Simulation summary

Formula; Space group; System; Functional; Result; experimental value
CH3Cl3Sn; Pnma, no. 62; at p = 2 GPa; HSE06+D3; calculated direct band gap 5.153 eV; -
BeCd3Te4; I-42m, no. 121; applied [100]–[001] shear of +1.12%; HSE; "calculated direct band gap 1.988 eV; strain energy 0.323 meV atom⁻¹; stress in shear 0.287 GPa"; -
CdZnSeTe; Pmm2; -; GGA-PBEsol; calculated direct band gap 0.529 eV; -
BaCuPS4; I-4, no. 82; -; vdW-DF-cx; calculated direct band gap 2.442 eV; -
Wadsley–Roth Nb12WO33; -; (100) biaxial strain, ε = -0.5%; HSE; "calculated direct band gap 3.683 eV; strain energy 0.570 meV atom⁻¹; average in-plane normal stress (+ tensile, − compressive) -1.309 GPa"; -
CsRbP2O5; P1, no. 1; -; DD-r2SCANH; calculated direct band gap 8.092 eV; -
Cu3AgTiTe4; I222, no. 23; (001) biaxial strain, ε = -0.8%; ωB97X; calculated direct band gap 5.765 eV; -
C6Al2Cl10N2S4; P-1, no. 2; at p = 1.5 GPa; HISS; calculated direct band gap 1.687 eV; -
KInP2S7; C2, no. 5; at p = 2 GPa; HSE; "calculated direct band gap 3.248 eV; directional harmonic mean hole mass ⟨1/m_h*⟩⁻¹ 1.131 m_0"; -
RbAg2AuS2; C2/c, no. 15; -; HSE; calculated direct band gap 2.615 eV; -
antiferrodistortive strontium titanate; -; -; PBEsol0; calculated direct band gap 4.064 eV; band gap 3.26 eV (perovskite, single crystal, 3 K, optical absorption)
Ba2SrUO6; Fm-3m, no. 225; -; r2SCAN0; calculated direct band gap 5.260 eV; -